formula, space group, case, method, remark, result, lab value
Pr2Pt2In intermetallic, P4/mbm, -, r2SCAN meta-GGA, -, formation energy -1.09 eV per atom, -
Ca2ZrO4 (calcium zirconium oxide), Pbam, (101) slab, r2SCAN meta-GGA, -, adsorption energy of whole H2 in r2SCAN -0.14 eV, -
Cd4OTe3, I-42m, -, r²SCAN+rVV10, -, volume 28.7 Å³ per atom, -
antiperovskite Ca3PbO, Pm-3m, -, r2SCAN meta-GGA, -, volume 22.6 Å³ per atom, volume = 22.77 Å³/atom (diffraction)
Co3Ni4Ga5 intermetallic, P-3m1, "neutral vacancy on the Co sublattice (V_Co), cobalt chemical potential at its upper limit", r2SCAN meta-GGA, -, formation energy 0.26 eV, -
ordered Hg0.5Cd0.25Zn0.25S, P-4, -, r2SCAN meta-GGA, -, density 6.10 g/cm³; energy above competing phases 25 meV/atom; cohesive energy 2.45 eV/atom, -
Sc5SiTe5, C2/m, -, r²SCAN+rVV10, -, density 5.14 g/cm³; energy above competing phases 33 meV/atom; cohesive energy 4.80 eV/atom; states at Fermi level 0.27 per eV per atom, -
monoclinic BaBiO3, C2/m, (100) surface, r²SCAN+rVV10, -, work function 3.01 eV, -
ZnSiN2 (zinc silicon nitride), P41212, -, r2SCAN meta-GGA, -, formation energy -0.92 eV per atom, -
Heusler Co2HfAl, -, -, r2SCAN meta-GGA, -, shear modulus 109 GPa; Young's modulus 267 GPa, -
(100) Cu2CdGe3S8 surface, P2, -, r2SCAN meta-GGA, -, work function 5.65 eV, -
Cu3WO6 (copper tungsten oxide), Pa-3, -, HSE06 hybrid DFT, -, calculated band gap 3.51 eV, -
Ge3Se2S, P3m1, -, r²SCAN+rVV10, -, density 5.11 g/cm³; energy above competing phases 73 meV/atom; cohesive energy 3.63 eV/atom, -
LiCaYMoO6, Pc, -, r2SCAN meta-GGA, -, bulk modulus 115 GPa, -
ordered TlMg3.5Zn7.5Te12, P1, -, HSEsol, -, volume 30.2 Å³ per atom, -
AgCuCdGaS4, I-4, -, r2SCAN meta-GGA, -, bulk modulus 68 GPa, -
Ca2Sc2O5, Pbam, -, HSE06 hybrid DFT, -, calculated band gap 4.97 eV, -
WSi2N4, R3m, start: r²SCAN, G0W0 from r²SCAN, -, least direct gap by G0W0 from r2SCAN 3.43 eV; excess of the least direct gap over the band gap by G0W0 from r2SCAN 0.40 eV, -
half-Heusler HfRhAs, F-43m, (110) surface, r2SCAN meta-GGA, -, work function 3.88 eV, -
Zr3Ni6Al2 intermetallic, R-3m, "(10-17) slab, NM calculation", r2SCAN meta-GGA, -, work function 4.02 eV, -
scheelite-type europium(II) tungstate, -, -, r2SCAN meta-GGA, -, bulk modulus 76 GPa, "bulk modulus = 65 GPa (powder, equation of state fitted to measured pressure-volume data)"
Al2TaSe4 (aluminum tantalum selenide), P-3m1, (0001) slab, r²SCAN+rVV10, perhaps lowered by a distortion, surface energy 0.13 J/m², -
NbMoSe (niobium molybdenum selenide), P4/nmm, -, r²SCAN+rVV10, -, magnetic moment 0.00 μB per atom, -
Sr3GeTe, Pnma, -, HSE06 hybrid DFT, -, calculated least direct gap 0.36 eV; calculated band gap with spin-orbit coupling 0.35 eV, -